| Formula | Symmetry | Case | Method | Remark | Volume per atom [Å³/atom] | experiment |
|---|---|---|---|---|---|---|
| TaNbAsSb | Cm, no. 8 | - | PET-MAD-S 1.6 (machine-learned potential) | - | 19.3 | - |
| Fe4NiGa2 | R-3m, no. 166 | -0.75% biaxial strain in the (0001) plane | PET-OMat-S (machine-learned potential) | - | 11.9 | - |
| InB3AsPSb2 | I212121 | - | r²SCAN | - | 18.7 | - |
| Zr6RuO | P-1, no. 2 | - | GGA-PBEsol | - | 18.5 | - |
| BaBi2O4 | R-3m, no. 166 | - | MACE-MPA-0+D3(BJ) (machine-learned potential) | - | 20.6 | - |
| NpCo2Si2 | I4/mmm | - | LDA | not the ground state | 13.7 | - |
| K2LiScBr6 | I4/m, no. 87 | +0.75% biaxial strain in the (001) plane | r²SCAN | - | 29.8 | - |
| Co3Mn2Ru2Ni | P-4m2, no. 115 | - | PET-OMat-S (machine-learned potential) | - | 11.7 | - |
| Ba4YBiO8 | Cmmm, no. 65 | - | LDA | - | 17.1 | - |
| CdMoN2 | P63mc, no. 186 | - | vdW-DF3-opt1 | - | 11.9 | - |
| MgGa6Al | P4/mmm, no. 123 | at 5 GPa | GGA-PBEsol | - | 16.3 | - |
| C16Co3CrNO14 | P21/m, no. 11 | at 6 GPa | rVV10 | doubtful: the cell isn't fully relaxed | 12.2 | - |
| Ru2Co11NiZn2 | I4/mmm | -1% biaxial strain in the (001) plane | GGA-PBEsol | - | 10.9 | - |
| Ni3AgSn2Sb | Cm, no. 8 | - | SevenNet-l3i5 (machine-learned potential) | - | 17.7 | - |
| C22F14 | C2/m | - | HSE06+D3 | - | 12.7 | volume 12.50 Å³/atom (diffraction) |
| KNaSr2Cl6 | R3, no. 146 | -0.8% biaxial strain in the (10-10) plane | r²SCAN | - | 30.8 | - |
| YHfNO2 | I212121 | at 20 GPa | PET-OMat-S+D3(BJ) (machine-learned potential) | - | 11.9 | - |
| hcp Mg | P63/mmc | +3% biaxial strain in the (0001) plane | PET-OMat-S (machine-learned potential) | - | 23.6 | unstrained Mg (P63/mmc): volume 23.79 Å³/atom (diffraction) |
| C6Cl4S6Os2 | C2/m, no. 12 | at 2 GPa | rVV10 | - | 23.3 | - |
| Tl2Cu2ZrSe4 | C2/m, no. 12 | -0.5% biaxial strain in the (001) plane | GGA-PBEsol | - | 22.4 | - |
| CaCu2O3 | Cmmm, no. 65 | - | r²SCAN | - | 11.8 | - |
| Ni3Te4 | R-3m, no. 166 | at 15 GPa | PET-OMAD-S (machine-learned potential) | - | 17.4 | - |
| CrMn2Co | Fm-3m, no. 225 | +0.8% biaxial strain in the (110) plane | LDA | doubtful | 10.7 | - |
| Au5In2Sn2 | P-3m1, no. 164 | at 2 GPa | optPBE-vdW | - | 22.7 | - |